We ran r2SCAN+rVV10 on ZnCdSi₂P₃As (space group P1) and found that its volume per atom is 20.5 Å3/atom.
When Mg₃ZnO₄ (space group R-3m) (-0.5% [0001] uniaxial strain) is calculated with DFT (PBEsol), the volume per atom is 9.4 Å3/atom.
When CuInSnS₄ (space group I-4) is calculated with optB88-vdW, the volume per atom is 24.1 Å3/atom.
When PtCuAsS2 (Cmc21) is measured, the volume is 17.45 Å³/atom (diffraction). When PtCuAsS₂ (space group Cmc2₁) is calculated with hybrid DFT (HSE06), the volume per atom is 17.5 Å3/atom.